Computed values

compound & space group & case & theory & atomic volume [Å³ per atom] & observed \\
\hline
Y2In & P63/mmc & -1.2% uniaxial strain along [1-100] & hybrid DFT (HSE06) & 28.5 & unstrained Y2In (P63/mmc): volume = 28.26 Å³/atom (diffraction) \\
InSn & P4/mmm & - & AM05 & 26.4 & - \\